First-principles data

HISS+SOC gives ZrV2C in Cmcm a calculated energy band gap of 0.00 eV.
DFT (r2SCAN) gives tetragonal Ge3Si5 in P-4m2, no. 115 ((110)-plane biaxial strain: +1.2%) a calculated energy band gap of 0.56 eV.
AM05 gives tetragonal NbW3 in P4/mmm, no. 123 a calculated energy band gap of 0.00 eV.
In the lab, NaSbTe2 (alloy, Fm-3m) shows a band gap of 0.47 eV. hybrid DFT (HSE06) gives NaSbTe2 in P4mm a calculated energy band gap of 0.34 eV.
Experiment gives Ga0.5In0.5As (alloy) a band gap of 0.8 eV (polycrystal, 100 K, direct, n = 5e16 to 2.5e18 cm-3, photoconductivity). PBE0 predicts that chalcopyrite InGaAs2 has a calculated energy band gap of 1.36 eV.
In experiments on Ga0.5In0.5P (alloy, F-43m) at ambient pressure, the band gap is 1.9 eV (298 K, direct, random alloy (disordered Ga/In)). LDA (VWN) predicts that orthorhombic InGaP2 in Cmmm, no. 65 (1.5 GPa) (remark: doubtful: the result may owe much to the strain of another method's geometry) has a calculated energy band gap of 0.87 eV.
rSCAN predicts that cubic YScCdAg in F-43m, no. 216 has a calculated energy band gap of 0.00 eV.
WC gives TaMo5 in P2/m (+1% uniaxial strain along [100]) a calculated energy band gap of 0.00 eV.
HISS predicts that tetragonal NbNi2Cu in P4/mmm, no. 123 has a calculated energy band gap of 0.00 eV.
When InGa3N4 (alloy, P63mc) is measured, the band gap is 2.55 eV (film, 105 nm, 295 K, optical transmission). rSCAN predicts that trigonal InGa3N4 in P3m1, no. 156 has a calculated energy band gap of 1.10 eV.
hybrid DFT (HSE06) predicts that rhombohedral Cd3Hg2S5 in R3m, no. 160 (uniaxial [0001] strain of -2%) has a calculated energy band gap of 1.14 eV.
mBJ predicts that rhombohedral TlScF6 in R-3, no. 148 (5 GPa) has a calculated energy band gap of 6.45 eV.
DFT (PBEsol) gives Hf2NbN in Cmmm a calculated energy band gap of 0.00 eV.
r2SCANh gives tetragonal BaGaAlSe4 in P4/nbm, no. 125 ((001)-plane biaxial strain: -0.75%) a calculated energy band gap of 2.89 eV.
AM05 gives cubic Hf3Sn in Pm-3m, no. 221 a calculated energy band gap of 0.00 eV.
GW (G0W0 from r2SCAN) gives rhombohedral Zn2Mg2SeTe3 in R3m, no. 160 (uniaxial [11-20] strain of +2%) a calculated energy band gap of 2.71 eV.